Computed values

- FePd2Rh (I-4m2), at 4 GPa: rev-vdW-DF2 mean atomic volume 13.7 Å3/atom
- ordered In<sub>0.2</sub>Al<sub>0.8</sub>P<sub>0.6</sub>As<sub>0.4</sub> (R3m, #160), under an applied pressure of 4.5 GPa: r²SCAN change in cell volume -4.957 %
- Rh<sub>3</sub>Al (I4/mmm, #139), same cell size and shape as Ag<sub>3</sub>Al: GGA-PBEsol ab-plane electron-phonon resistivity at 300 K 128.2 μΩ·cm, ρ<sub>ph</sub>(300 K) along c 205.9 μΩ·cm, λ 1.004, electronic mean free path ℓ at 300 K 1.741 nm
- InGa<sub>2</sub>B<sub>2</sub>As<sub>5</sub> (R3m, #160): HISS+SOC theoretical E<sub>g</sub> 0.43 eV
- Zn<sub>3</sub>WN<sub>4</sub> (I-42m, #121): PET-OMAD-S (machine-learned potential) Voigt–Reuss–Hill shear modulus 61.64 GPa, Hill Young's modulus E<sub>H</sub> 163.4 GPa, stiffness matrix element C11 215.0 GPa, stiffness matrix element C12 125.3 GPa, stiffness matrix element C13 128.6 GPa, stiffness matrix element C33 209.7 GPa
- SrCdF4 (Cmc21): WC (remark: doubtful: it relaxed to a cell whose proportions differ from the given one's by over 8%) E<sub>form</sub> -3.23 eV per atom
- ZrPdSn (F-43m), +1% biaxial strain in the (111) plane: optB88-vdW mean atomic volume 22.1 Å3/atom; vs measured: unstrained ZrPdSn (F-43m): volume 21.05 Å³/atom (diffraction)
- ordered AlP<sub>0.4</sub>Sb<sub>0.6</sub> (R3m, #160): rev-vdW-DF2 (remark: doubtful: it includes the strain energy of another functional's geometry) E<sub>form</sub> -0.28 eV per atom
- Ga2NAs (P-4m2): GGA-PBEsol lowest optical phonon frequency at Γ (imaginary shown as negative) 104.3 cm-1
- Sr<sub>2</sub>Fe<sub>2</sub>OSe<sub>2</sub>F<sub>2</sub> (I4/mmm, #139), under an applied pressure of 4 GPa: r²SCAN lattice parameter a 4.039 Å, lattice parameter c 18.09 Å, theoretical density 5.614 g/cm^3, mean nearest-neighbour (NN) spacing 2.356 Å, d<sub>min</sub>(Sr–first shell) 2.447 Å, largest Sr–ligand distance in the first coordination shell 2.447 Å
- hexagonal BaF<sub>2</sub>: SCAN0 theoretical E<sub>g</sub> 9.23 eV; vs measured: BaF2 (Fm-3m): band gap 10.5 eV
- NbCrN (P4/nmm, #129): SevenNet-0 (machine-learned potential) (remark: without LO-TO splitting) highest Γ-point phonon frequency 507 cm-1
- Ba2CdTeO6 (Fm-3m): r²SCAN+rVV10 (remark: doubtful: it includes the strain energy of another functional's geometry) E<sub>form</sub> -2.30 eV per atom
- YSc<sub>4</sub>InN<sub>6</sub> (Pmmm, #47): vdW-DF3-opt2 E<sub>form</sub> -1.71 eV per atom
- NbNi3 (Pmmn), -1% uniaxial strain along [010]: r²SCAN+rVV10 electronic DOS in a window of about ±0.2 eV centered on the Fermi energy 0.611 states/eV per atom, strain energy E<sub>s</sub> 1.186 meV atom⁻¹, uniaxial stress (tension positive) -3.264 GPa
- NbVW<sub>2</sub> (Fm-3m, #225): r²SCAN λ 0.433, electronic mean free path ℓ at 300 K 10.22 nm